First-principles data

MACE-MPA-0 (machine-learned potential) run on BeSTe4 (I-4, no. 82) finished: mean atomic volume = 29.9 Å^3/atom
PET-OMat-S (machine-learned potential) run on AlN3Sc2 (P-3m1, no. 164), biaxial ε∥ = +3%, (10-10) plane finished: mean atomic volume = 11.0 Å^3/atom
GFN1-xTB (tight binding) run on BeTe (F-43m, no. 216), pressurized to 2 GPa finished: mean atomic volume = 21.0 Å^3/atom
r2SCAN meta-GGA run on AlBP2 (P-4m2, no. 115) finished: mean atomic volume = 15.9 Å^3/atom
DFT-LDA run on GeSi3 (P-4m2, no. 115) finished: mean atomic volume = 20.5 Å^3/atom
WC run on TlY (R-3m, no. 166) finished: mean atomic volume = 26.4 Å^3/atom [expt.: TlY (Pm-3m): volume 26.39 Å³/atom (diffraction)]
DFT (PBEsol) run on Na2Te (Fm-3m), -1.6% uniaxial strain along [110] finished: mean atomic volume = 31.4 Å^3/atom [expt.: unstrained Na2Te (Fm-3m): volume 32.60 Å³/atom (diffraction)]
r2SCAN+SOC run on ZnTe (F-43m) finished: mean atomic volume = 28.6 Å^3/atom [expt.: volume 28.22 Å³/atom (diffraction)]
PET-OMAD-S (machine-learned potential) run on WC-type NNb, biaxial ε∥ = +2%, (11-20) plane finished: mean atomic volume = 11.0 Å^3/atom [expt.: unstrained NNb (P-6m2): volume 10.44 Å³/atom (diffraction)]
DFT (PBEsol) run on zinc-blende BN, pressurized to 2 GPa finished: mean atomic volume = 5.8 Å^3/atom [expt.: BN (F-43m) at ambient pressure: volume 5.91 Å³/atom (diffraction)]
PET-OMat-S (machine-learned potential) run on t-O2Zr finished: mean atomic volume = 11.6 Å^3/atom [expt.: volume 11.13 Å³/atom (diffraction)]
DFT (PBEsol) run on beta-GaN finished: mean atomic volume = 11.4 Å^3/atom [expt.: GaN (P63mc): volume 11.52 Å³/atom (diffraction)]
MACE-MPA-0 (machine-learned potential) run on GaHSnSr (P3m1, no. 156) finished: mean atomic volume = 21.9 Å^3/atom [expt.: volume 22.59 Å³/atom (diffraction)]
r2SCAN meta-GGA run on Al2PAs (P3m1), +2.4% biaxial strain in the (11-20) plane finished: mean atomic volume = 22.5 Å^3/atom
DFT (PBEsol) run on rock-salt ZrN (Fm-3m), +1.5% uniaxial strain along [110] finished: mean atomic volume = 11.9 Å^3/atom [expt.: unstrained ZrN (Fm-3m): volume 11.99 Å³/atom (diffraction)]
DFT (PBEsol) run on wurtzite AlN, biaxial ε∥ = -2%, (0001) plane finished: mean atomic volume = 10.2 Å^3/atom [expt.: unstrained AlN (P63mc): volume 10.43 Å³/atom (diffraction)]
PET-OMat-S (machine-learned potential) run on β-N4Si3, starting from the P63 structure finished: mean atomic volume = 10.6 Å^3/atom [expt.: volume 10.39 Å³/atom (150 K, diffraction)]
r2SCAN meta-GGA run on L11 AgPt finished: mean atomic volume = 16.0 Å^3/atom
DFT (PBE) run on AuCu3-type Sn3Y (Pm-3m, no. 221) finished: mean atomic volume = 26.4 Å^3/atom
DFT-LDA run on KF (Fm-3m) finished: mean atomic volume = 17.3 Å^3/atom [expt.: volume 19.11 Å³/atom (diffraction)]
PET-OMAD-S (machine-learned potential) run on AlNb (I4_1/amd, no. 141) finished: mean atomic volume = 16.5 Å^3/atom
DFT (PBEsol) run on scheelite-type BaWO4 (I41/a) finished: mean atomic volume = 16.4 Å^3/atom
DFT (PBE) run on B2CLaPt2 (I4/mmm, no. 139) finished: mean atomic volume = 13.7 Å^3/atom
PET-OMat-S (machine-learned potential) run on CRuZr2 (P6_3/mmc, no. 194) finished: mean atomic volume = 15.8 Å^3/atom